Calculated properties

| formula | space group | observed | functional | volume [Å³/atom] |
|---|---|---|---|---|
| O6 Te1 Ti1 Zn1 | P-31c | - | r2SCAN | 11.1 |
| Pd2 Sb1 Te3 | P-3m1 | - | r2SCAN | 24.7 |
| Nb4 Ni1 Si1 | P4/mcc | - | r2SCAN | 15.9 |
| Al6 Sc5 Y1 | Immm | - | r2SCAN | 19.8 |
| CsRbPuO3 | C2/c | - | r²SCAN+U | 24.4 |
| Sn2 Zn1 Zr6 | P-62m | - | r2SCAN | 22.2 |
| Ni2 Y3 Zn9 | Immm | - | r2SCAN | 16.8 |
| Ag2 Ca2 La1 Sn2 | R-3m | - | r2SCAN | 27.4 |
| Cl15 Li2 Mn1 Zr6 | I4/mmm | - | r2SCAN | 23.4 |
| C5H4ClGeNOS | P2_1/c | volume 13.65 Å³/atom (100 K, diffraction) | r²SCAN+rVV10 | 13.2 |
| Co3 Pd1 Ti4 | R-3m | - | r2SCAN | 14.1 |
| Y2ScRhPd2Sn3 | Amm2 | - | r2SCAN | 20.7 |
| Ag4 Mg1 Mo2 O24 Te8 | P1 | - | r²SCAN+U | 14.6 |
| Co1 Cu1 Zn1 Zr2 | P2_1/m | - | r2SCAN | 16.2 |
| Li3 Pm2 S6 Y1 | C2/m | - | r2SCAN | 21.4 |
| FePt6Al | P4/mmm | - | r2SCAN | 14.7 |
| O5 Pb1 Y2 | Pbam | - | r2SCAN | 12.4 |
| Fe8 Nb3 Zr1 | R3m | - | r2SCAN | 14.0 |
| Cl1 Cu1 F2 | P-1 | - | r²SCAN+rVV10 | 16.2 |
| Rb1 S3 Sn1 Y1 | Pnma | - | r²SCAN+rVV10 | 29.7 |
| Cl3 Ni1 Tl1 | P6_3/mmc | - | r²SCAN+U | 24.2 |
| Cl6 Co1 Cu1 K2 | P-1 | - | r²SCAN+U | 23.3 |
| ErNi4Au | F-43m | - | r2SCAN | 13.6 |
| F8 K3 Nb1 | P6_3mc | - | r2SCAN | 15.2 |
| FeNi2Pd9 | P4/mmm | - | r2SCAN | 14.1 |
| Bi4 Ca1 Pd15 | P4/mmm | - | r2SCAN | 17.2 |
| Cs2NaInI6 | Fm-3m | - | r²SCAN+rVV10 | 42.7 |
| Al1 Ni4 Sb1 Zr2 | P-3m1 | - | r2SCAN | 15.2 |
| Zr6IrAu | I4/mmm | - | r2SCAN | 20.8 |
| Ba6PtP | C2/m | - | r²SCAN+rVV10 | 51.7 |
| Co1 Ge4 Pt1 | R-3m | - | r2SCAN | 16.3 |
| Al1 K2 Na1 O3 | Cmme | - | r2SCAN | 15.2 |